Calculated properties

Measurements on BaFe2Se4 (I4/m) find an ordered moment of 2.09 μB (for Fe, 2 K, neutron powder diffraction).
Q: What does PBEsol+SOC give for BaFe2Se4 in I4/m (remark: not the ground state)?
A: The maximum site-projected spin moment is 2.278 μ_B and the maximum absolute local orbital moment is 0.109 μ_B.

Q: What does HSE06 give for GeSi$_2$ in Imma?
A: The computed energy band gap is 1.05 eV.

Q: What does evGW@r2SCAN give for Sc3GaO6 in P-3m1 (on the lattice of Sc3InO6)?
A: The computed energy band gap is 4.32 eV.

Task: estimate the vdW-DF3-opt2 result for In$_3$As$_2$ in R$\bar{3}$m.
Answer: electronic density of states near the Fermi level (within about 0.2 eV) 0.373 states/eV per atom

Q: What does r2SCAN give for Pb$_2$AcKSe$_4$ in I4/mmm?
A: The formation enthalpy is -1.36 eV/atom.

Task: estimate the PBEsol result for Al$_5$Cu in I4/mcm.
Answer: lowest zone-centre optic mode frequency (negative when imaginary) 102.8 cm⁻¹, phonon-induced electrical resistivity parallel to the basal plane at 300 K 11.47 μΩ cm, c-axis resistivity due to electron-phonon scattering at 300 K 8.757 μΩ cm, electron-phonon coupling strength λ 0.403 and electron mean free path at 300 K 10.99 nm

Task: estimate the PET-OMat-S (machine-learned potential) result for Cu$_2$ZnCoMg$_2$ in C2/m.
Answer: average volume per atom 14.4 Å^3/atom

Q: What does r2SCAN give for LaZn3Ga in I4mm?
A: The density is 6.927 g/cc, the mean distance to the closest neighbouring atom is 2.667 angstrom, the unit-cell parameter a is 4.300 angstrom, the lattice parameter c is 10.50 angstrom and the mean Ga-site bond distance (CN = 5) is 2.552 angstrom.